When β-bismuth(III) oxide (-0.5% uniaxial strain along [110]) is calculated with HSE, the lattice constant a is 7.874 Å, the c is 5.670 Å, the volumetric mass density is 8.805 g cm⁻³, the average nearest-neighbor distance is 2.100 Å, the smallest first-neighbour distance of oxygen is 2.095 Å and the first-shell O bond distance (max.) is 2.377 Å. Experiment gives unstrained Bi2O3 (β, P-421c) a = 7.743, c = 5.631 Å. Experiment gives unstrained Bi2O3 (β, tetragonal, P-421c) a density of 9.14 g/cm³. When C13H9BrN2O2Te in P21/c is calculated with r2SCAN+D3(BJ)-ATM (remark: doubtful), the harmonic average of the effective mass of holes over crystal directions is 5.707 m_e. We ran Stillinger-Weber (force field) on ordered Cd0.2Hg0.8Te in I-4 and found that its polycrystalline shear modulus in the Voigt-Reuss-Hill approximation is 15.43 GPa, its Hill Young's modulus EH is 41.28 GPa, its C11 is 60.36 GPa, its C12 is 32.11 GPa, its C13 is 34.63 GPa and its C33 is 57.82 GPa. In experiments on Cd0.2Hg0.8Te (alloy, F-43m), the Young's modulus is 48.1 GPa (single crystal, (111) face, Bridgman-grown). When Zn6STeSe4 in C2/m is calculated with GGA-PBEsol, the ΔEf is -0.37 eV/atom. We ran r²SCAN on MnIr3Pd in Imm2 (remark: not the ground state) and found that its electronic DOS in a window of about ±0.2 eV centered on the Fermi energy is 0.887 states/eV per atom, its spin polarisation in the vicinity of the Fermi level is 14.81 % and its max. atomic spin moment ms is 3.296 μ_B. We ran GGA-PBEsol on CdSrCs2Sb2 in P-4m2 and found that its bulk elastic modulus is 19 GPa. When cubic perovskite TaSrO3 (+3% biaxial strain in the (110) plane) is calculated with HSE, the volume is 13.5 Å³/atom. When Ru3AgCo3 in I4mm is calculated with PET-OMat-S (machine-learned potential), the bulk elastic modulus is 182 GPa. When MnGeSb2O8 in Cmmm is calculated with optB88-vdW (remark: not the ground state; doubtful: it includes the strain energy of another functional's geometry), the ΔEf is -1.52 eV/atom. We ran r2SCANh on Sn3CdMg2O6 in Cm and found that its computed electronic band gap is 2.56 eV. When ordered BCl1.5I1.5 in P-6 (at 1 GPa) is calculated with r2SCAN+D3(BJ), the volume is 31.1 Å³/atom. We ran PBEsol+DMFT on Au8Fe2Nb in C2/m and found that its largest persistent d-electron local moment in the paramagnet is 2.698 μ_B and its instantaneous d-shell moment (maximum over sites) is 2.827 μ_B. When Al4Ga2Sb5As in Cm is calculated with r²SCAN, the harmonic average of the effective mass of holes over crystal directions is 0.166 m_e. When ordered ZnSn0.5Si0.5O3 in R3 is calculated with HSE, the volumetric mass density is 6.348 g cm⁻³, the average nearest-neighbor distance is 1.861 Å, the lattice constant a is 5.055 Å, the c is 13.25 Å and the mean bond length between the Sn site and its 6 nearest neighbours is 2.062 Å. When Ni4PdCo2 in I4mm is calculated with EAM (force field), the polycrystalline shear modulus in the Voigt-Reuss-Hill approximation is 66.97 GPa, the Hill Young's modulus EH is 177.5 GPa, the C11 is 282.2 GPa, the C12 is 85.96 GPa, the C13 is 146.4 GPa and the C33 is 204.3 GPa. When Co2Ag3Ir3 in Amm2 (on the lattice of Co2Ag3Cu3) is calculated with SCAN+rVV10, the electronic DOS in a window of about ±0.2 eV centered on the Fermi energy is 0.813 states/eV per atom, the spin polarisation in the vicinity of the Fermi level is -4.71 % and the max. atomic spin moment ms is 1.958 μ_B. We ran PBEsol+DMFT on Bi3CoMn in Cmmm and found that its largest persistent d-electron local moment in the paramagnet is 3.790 μ_B and its instantaneous d-shell moment (maximum over sites) is 3.890 μ_B. We ran HISS+SOC on GaPt3Y4 in Pmm2 (-1% biaxial strain in the (001) plane) and found that its electronic DOS in a window of about ±0.2 eV centered on the Fermi energy is 0.567 states/eV per atom, its strain energy Es is 1.839 meV per atom and its average in-plane stress (tensile positive) is -1.343 GPa. We ran MACE-MPA-0 (machine-learned potential) on ordered ZnVSe1.5S1.5 in Pm (remark: without LO-TO splitting) and found that its highest phonon wavenumber at q = 0 (without LO–TO splitting) is 334 cm-1. We ran GGA-PBEsol on Ni4VS4 in I-42m and found that its wavenumber of the lowest-lying optical phonon at the Brillouin zone centre (negative if imaginary) is 55.30 cm-1. When Zn2Ir2NbTiMg2 in P-4m2 is calculated with rev-vdW-DF2, the ΔEf is -0.40 eV/atom. We ran r²SCAN on AgCaCl6 in R-3m and found that its volume is 27.8 Å³/atom. When MgAsP in C222 (+0.75% shear strain between [001] and [010]) is calculated with AK13, the strong-absorption onset (α = 10 μm⁻¹) is 2.885 eV, the reflectivity R(λ = 589 nm) is 25.88 %, the 589 nm refractive index is 3.071, the optical constant k at λ = 589 nm is 0.007, the 193 nm refractive index is 1.972 and the optical constant k at λ = 193 nm is 2.195. When LaAlO3 (LAO) in P21/m is calculated with GGA-PBEsol, the computed electronic band gap is 4.32 eV. In experiments on LaAlO3 (R-3c), the band gap is 5.6 eV (single crystal, optical measurement).